Calculated properties

With r²SCAN, we obtain for N₃TiZr₂ in Immm, orthorhombic an E_form of -1.89 eV/atom.
Experiment gives As4S4 (C2/c) a formation enthalpy of -134.7 kJ/mol (298.15 K, fluorine bomb calorimetry). With HSE06+D3, we obtain for β-As4S4 in C2/c an E_form of -0.13 eV/atom.
With r²SCAN, we obtain for Y2Ni2Ga7Ge in Amm2 an E_form of -0.54 eV/atom.
With r²SCAN, we obtain for Li₂SiSrTe₄ in I4̄2m, tetragonal an E_form of -1.01 eV/atom.
Calculations on InRh₂Si in Pnma, orthorhombic with r²SCAN yield an E_form of -0.58 eV/atom.
With r²SCAN, we obtain for CaTiN2 in I41/amd an E_form of -1.43 eV/atom.
In the lab, CuGaSe2 (I-42d) shows a formation enthalpy of -316.6 kJ/mol. Calculations on chalcopyrite CuGaSe2 in I-42d with HSE yield an E_form of -0.64 eV/atom.
Calculations on IrLaSn in P6̄2m, hexagonal with r²SCAN yield an E_form of -0.88 eV/atom.
As measured, NbCo2 (Fd-3m) has a formation enthalpy of -13.7 kcal/mol (298 K). Calculations on C15 NbCo2 in Fd-3m with r²SCAN yield an E_form of -0.07 eV/atom.
Calculations on Fe₃Ga₄Sc₂ in Cmc2₁, orthorhombic with r²SCAN yield an E_form of -0.31 eV/atom.
With r²SCAN, we obtain for Se₄V₃ in C2/m, monoclinic (spin-restricted) an E_form of -0.81 eV/atom.
With r²SCAN, we obtain for CoPd₄ in I4/mmm, tetragonal an E_form of -0.02 eV/atom.